Within DFT-r2SCAN, tetragonal ordered Sr0.5Ca0.5O2 (P4/mmm) is found to have an average volume per atom of 13.0 Å³ per atom.
Sr3MnN3 (P63/m) was studied in DFT-r2SCAN, where its average volume per atom equals 19.0 Å³ per atom.
Within DFT-r2SCAN, tetragonal ordered Mg0.4Cd0.6Se (I-4m2) is found to have an average volume per atom of 27.8 Å³ per atom.
Within DFT-r2SCAN, CaNi5Si2 (Immm) is found to have an average volume per atom of 13.2 Å³ per atom.
orthorhombic Ba2SnS3F2 (Pnma) was studied in DFT-r2SCAN, where its average volume per atom equals 24.0 Å³ per atom. Experimentally, it has a volume of 23.65 Å³/atom (diffraction).
orthorhombic intermetallic TmPdGa (Pnma) was studied in DFT-r2SCAN, where its average volume per atom equals 18.8 Å³ per atom.
Within r2SCAN+rVV10, trigonal PtSeS (P3m1) is found to have an average volume per atom of 19.8 Å³ per atom.
rhombohedral lithium titanium sulfide LiTiS2 (R3m) was studied in DFT (LDA), where its average volume per atom equals 15.2 Å³ per atom. As measured, LiTiS2 (P-3m1) has a volume of 16.03 Å³/atom (diffraction).